Simulation summary

Ti$_5$Cu$_3$Al$_2$ [P3m1, no. 156] by EAM (force field) → volume 16.1 A^3/atom
SrCu$_3$InS$_4$ [Ama2, no. 40] by DFT (r2SCAN) → calculated density 4.757 g/cm^3, mean nearest-neighbour distance 2.396 Å, lattice parameter a 10.43 Å, lattice parameter b 10.54 Å, lattice parameter c 6.621 Å, ⟨d⟩ from the Sr site to its 16 NNs 3.413 Å
ZrNiGe [Pnma, no. 62], uniaxial strain ∥ [010]: +2% by OFR2 → electronic density of states near the Fermi level (within about 0.4 eV) 0.514 states/eV per atom
C$_8$H$_7$NTe$_2$ [P2$_1$, no. 4] by HISS → calculated E$_g$ (direct) 1.510 eV
Hf2VPt [P4/mmm] by DFT (r2SCAN) → formation energy per atom -0.54 eV/atom
Pb2Mg2SSe3 [P4mm] by SG4 → calculated E$_g$ (direct) 0.874 eV
Pb$_6$STe$_5$ [C2/m, no. 12], (010) plane strained biaxially by +2% by PET-OMat-S (machine-learned potential) → strain energy 5.390 meV atom⁻¹, mean in-plane stress (negative in compression) 1.229 GPa
Sc$_2$MnAuC [P4/mmm, no. 123] by DFT (LDA) (remark: not the ground state) → electronic density of states near the Fermi level (within about 0.2 eV) 0.700 states/eV per atom, spin polarization near the Fermi level -12.27 %
Pd6MnNiS8 [P2/m] by hybrid DFT (HSE06) → maximum local spin moment 4.325 μ_B
Rb$_2$LiCrI$_6$ [P$\bar{3}$m1, no. 164], (0001) plane strained biaxially by -1.5% by M06-2X → total magnetic moment per atom 0.30 μB per atom
Nb$_2$CrN$_3$ [I4/mmm, no. 139] by DFT (PBEsol) → formation energy per atom -0.99 eV/atom
VAu$_3$ [Pm$\bar{3}$m, no. 221] by DFT (PBEsol) → wavenumber of the lowest-lying optical phonon at the Brillouin zone centre (negative if imaginary) 81.49 cm^-1
CeBiTe [P4/nmm, no. 129], (100) plane strained biaxially by -4.5% by DFT (PBEsol) → volume 28.2 A^3/atom
NaLi$_3$Au$_4$Br$_8$ [R$\bar{3}$m, no. 166], (0001) plane strained biaxially by +1.2% by DFT (PBEsol) → volume 28.2 A^3/atom
SiSSe [P21/c], +1% uniaxial strain along [001] by GLLB-SC (remark: doubtful) → hole effective mass m$_h$* harmonically averaged over directions 2.144 m0
C$_6$H$_{16}$I$_2$N$_2$Pd [C2/c, no. 15] by M05 → calculated energy band gap 3.53 eV
Y$_6$Ga$_2$O [Fm$\bar{3}$m, no. 225] by MACE-MPA-0 (machine-learned potential) → polycrystalline longitudinal sound velocity 4.465 km/s, aggregate shear-wave velocity V$_S$ 2.440 km/s, Debye temperature from elastic constants 280.5 K
CuFeBr$_2$I$_2$ [P1, no. 1] by DFT (PBEsol) → effective mass of electrons 3.92 m0
TiCu$_2$Al [P4/mmm, no. 123] by r2SCAN+SOC → total magnetic moment per atom 0.23 μB per atom
EuInSbBi [P6/mmm, no. 191] by PBE+U → maximum local spin moment 6.740 μ_B
3R-Lu$_2$CCl$_2$, uniaxial strain ∥ [1$\bar{1}$00]: -1% by DFT (r2SCAN) → hole effective mass m$_h$* harmonically averaged over directions 1.023 m0
ScPd2Cd [Fm-3m] by AM05 → electronic density of states near the Fermi level (within about 0.2 eV) 0.574 states/eV per atom, average Fermi velocity 6.276 10⁵ m/s
MoPt3 [Pm-3m], -1.5% biaxial strain in the (001) plane by AM05 (remark: doubtful) → volume 14.7 A^3/atom
C$_{10}$H$_4$O$_2$Se$_4$ [P$\bar{1}$, no. 2] by DD-r2SCANH → calculated energy band gap 2.42 eV
NaAu$_3$ZrTe$_4$ [Imm2, no. 44] by hybrid DFT (HSE06) → calculated energy band gap 1.22 eV
MgSiO3 [Pbca] by DFT (PBEsol) → maximum first-shell bond length around silicon 1.689 Å
GaIn$_3$N$_2$Sb$_2$ [Pm, no. 6], uniaxial strain ∥ [001]: +2.4% by DFT (PBEsol) (remark: doubtful) → strain energy 2.939 meV atom⁻¹
In$_6$GaAs$_7$ [R3, no. 146], in the unit cell of In$_6$GaP$_7$ by GAM → calculated energy band gap 0.42 eV
La$_4$BiAs$_2$Te [Cmmm, no. 65] by DFT (PBEsol) → calculated energy band gap 0.00 eV
wurtzite-stannite Cu2CdGeS4 [Pmn21], +1% biaxial strain in the (010) plane by PET-MAD-S 1.6 (machine-learned potential) → volume 20.0 A^3/atom; vs lab value: unstrained Cu2CdGeS4 (Pmn21): volume = 19.85 Å³/atom (diffraction)
NdMgPO [R$\bar{3}$m, no. 166], +1.6% (11$\bar{2}$0) biaxial strain, out-of-plane dimension fixed by DFT (PBEsol) → maximum local spin moment 2.855 μ_B, strain energy 5.021 meV atom⁻¹, mean in-plane stress (negative in compression) 2.838 GPa
CS$_2$ [Pnma, no. 62], under an applied pressure of 2 GPa by rVV10 → wavenumber of the lowest-lying optical phonon at the Brillouin zone centre (negative if imaginary) 35.72 cm^-1